Simulation summary

CsScGeBr6 (P312), +3% shear strain between [11-20] and [0001] / GGA-PBEsol / calculated direct gap Eg,dir: 2.745 eV
monoclinic Sr6Te2S3Se (C2, no. 5) / MS0 / calculated direct gap Eg,dir: 2.938 eV
tetragonal ordered Sc0.5Ga0.5N (P4mm, no. 99) / M06-SX / calculated direct gap Eg,dir: 1.812 eV
hexagonal ordered Mg0.5Zn0.5O (P63mc, no. 186) / HSE06 hybrid DFT / calculated direct gap Eg,dir: 3.301 eV [measured: Mg0.5Zn0.5O (alloy, P63mc): band gap = 4.5 eV (film)]
2H-BaNiO3, -2% uniaxial strain along [0001] / HSE06 hybrid DFT / calculated direct gap Eg,dir: 3.320 eV / E_strained − E_unstrained: 4.689 meV atom⁻¹ / applied uniaxial stress (σ > 0 for tension): -5.755 GPa
rhombohedral Au3TaSeTe3 (R3m, no. 160) / HSE06 hybrid DFT / calculated direct gap Eg,dir: 2.092 eV
trigonal Cs2YLuS4 (P-3m1, no. 164), on the lattice of Cs2LaLuS4 / r2SCAN meta-GGA / calculated direct gap Eg,dir: 3.251 eV
trigonal BaSr2Sb2 (P-3m1, no. 164) / evGW@r2SCAN / calculated direct gap Eg,dir: 1.961 eV
monoclinic PbZrO3 (P21/m, no. 11), at 12 GPa / DD-RSH-CAM / calculated direct gap Eg,dir: 4.444 eV
orthorhombic InNbO4 (Cmcm, no. 63) / PBE0 / calculated direct gap Eg,dir: 6.001 eV
tetragonal Al3BP4 (P-4m2, no. 115), on the lattice of Ga3BP4 / TM / calculated direct gap Eg,dir: 0.896 eV
monoclinic Cd5ZnSeS3Te2 (Cm, no. 8), -2% biaxial strain in the (010) plane / DFT-LDA / calculated direct gap Eg,dir: 0.400 eV